{"compound": "Li3Cl2Br", "space_group": "P-6m2, No. 187", "method": "MACE-MPA-0 (machine-learned potential)", "min. optical phonon freq. at Γ (imag. as negative) [cm-1]": 15.07}
{"compound": "Y2NiAlO6", "space_group": "R-3, No. 148", "system": "-2% biaxial strain in the (0001) plane", "method": "GGA-PBEsol", "cell parameter a [angstrom]": 5.216, "length of lattice vector c [angstrom]": 12.67, "ρ_calc [g cm⁻³]": 5.999, "average nearest-neighbor distance [angstrom]": 1.935, "minimum first-shell coordination distance d_min of Y [angstrom]": 2.200, "distance from yttrium to the furthest atom in its first coordination sphere [angstrom]": 2.200}
{"compound": "ordered Hg0.5Zn0.5S", "space_group": "R3m, No. 160", "system": "+3% biaxial strain in the (0001) plane", "method": "PET-OMat-S (machine-learned potential)", "energy relative to the unstrained structure [meV/atom]": 13.20, "mean in-plane stress σ∥ (positive = tensile) [GPa]": 2.859}
{"compound": "ordered Zr0.5Ti0.5Si0.5Ge0.5", "space_group": "Pmm2, No. 25", "system": "+3% uniaxial strain along [100]", "method": "WC", "DOS within ~0.2 eV of EF [states/eV per atom]": 0.543, "mean Fermi speed [10⁵ m/s]": 3.671}
{"compound": "ordered Mg0.5Cd0.5Te", "space_group": "P3m1, No. 156", "system": "at 2 GPa", "method": "GGA-PBEsol", "remark": "without LO-TO splitting", "top zone-centre optical mode [cm-1]": 262}
{"compound": "ErFe6In6", "space_group": "Immm, No. 71", "method": "GGA-PBE", "E_f [eV/atom]": 0.0}
{"compound": "CuAu-I Al0.5Ga0.5As", "system": "+0.5% uniaxial strain along [100]", "method": "DFT-LDA", "V/N [A^3/atom]": 22}
{"compound": "InPd6Au", "space_group": "P4/mmm", "method": "r²SCAN", "E_f [eV/atom]": -0.3}
{"compound": "ScInN2", "space_group": "P4/mmm", "method": "HSE", "theoretical band-gap energy [eV]": 1.5}
{"compound": "ordered Mg0.5Zn0.5O", "space_group": "Pmn2_1, No. 31", "method": "PBE+D3(BJ)", "V/N [A^3/atom]": 12}
{"compound": "InTe", "space_group": "C2/m, No. 12", "system": "-4.5% biaxial strain in the (001) plane, other dimensions held", "method": "PBE+D3(BJ)", "average nearest-neighbor distance [angstrom]": 2.802, "minimum first-shell coordination distance d_min of Te [angstrom]": 2.853, "distance from tellurium to the furthest atom in its first coordination sphere [angstrom]": 2.859}
{"compound": "RuAl2", "space_group": "I4/mmm", "system": "at 4 GPa", "method": "GGA-PBEsol", "min. optical phonon freq. at Γ (imag. as negative) [cm-1]": 270.3}
{"compound": "RbKO", "space_group": "P4/nmm, No. 129", "method": "revPBE+D3(BJ)", "E_f [eV/atom]": -1.0}
{"compound": "MnCoNi6", "space_group": "R-3m, No. 166", "method": "MACE-MPA-0 (machine-learned potential)", "E_f [eV/atom]": 0.1}
{"compound": "SiO2", "space_group": "Fd-3m", "system": "-0.5% biaxial strain in the (111) plane", "measured": "unstrained SiO2 (Fd-3m): volume = 15.04 Å³/atom (diffraction)", "method": "non-SCC DFTB (tight binding)", "V/N [A^3/atom]": 16}
{"compound": "PdNi3Sn4", "space_group": "Pm, No. 6", "method": "GGA-PBEsol", "cell parameter a [angstrom]": 5.944, "b [angstrom]": 3.810, "length of lattice vector c [angstrom]": 5.999, "ρ_calc [g cm⁻³]": 9.258, "average nearest-neighbor distance [angstrom]": 2.553, "∠(a, c) of the conventional cell [°]": 90.02}
{"compound": "h-BN", "space_group": "P6_3/mmc, No. 194", "system": "started as P63/mmc", "measured": "formation enthalpy = -250.91 kJ/mol (hexagonal (h-BN), 298 K)", "method": "DFT-LDA", "E_f [eV/atom]": -1.5}
{"compound": "Ge3Si2C3", "space_group": "Pm", "system": "+1.6% biaxial strain in the (100) plane", "method": "GGA-PBEsol", "distance from carbon to the furthest atom in its first coordination sphere [angstrom]": 2.054, "ε⊥ (normal to the (100) plane) [%]": -1.329}
{"compound": "Pb2YNbO6", "space_group": "Fm-3m, No. 225", "method": "GGA-PBE", "V/N [A^3/atom]": 15}
{"compound": "ordered InSe0.75S0.25", "space_group": "Pm-3m, No. 221", "system": "-1.5% uniaxial strain along [111]", "method": "GGA-PBEsol", "cell parameter a [angstrom]": 5.759, "ρ_calc [g cm⁻³]": 6.334, "average nearest-neighbor distance [angstrom]": 2.879, "minimum first-shell coordination distance d_min of S [angstrom]": 2.879, "distance from sulfur to the furthest atom in its first coordination sphere [angstrom]": 2.879, "⟨ε⊥⟩ [%]": 0.635}
{"compound": "Fe4Co3Ni", "space_group": "P4/mmm", "method": "GGA-PBE", "DOS within ~0.2 eV of EF [states/eV per atom]": 0.968, "degree of spin polarisation around EF [%]": -70.12, "largest local spin magnetic moment μ_spin [Bohr magnetons]": 2.755}
{"compound": "ordered Mg0.4Zn0.6O", "space_group": "Cm, No. 8", "method": "SevenNet-0 (machine-learned potential)", "min. optical phonon freq. at Γ (imag. as negative) [cm-1]": 110.6}
{"compound": "SnSi5C6", "space_group": "Cm, No. 8", "method": "GFN1-xTB (tight binding)", "min. optical phonon freq. at Γ (imag. as negative) [cm-1]": 122.2}
{"compound": "InBAsSb", "space_group": "Pm, No. 6", "method": "r²SCAN", "E_f [eV/atom]": 0.2}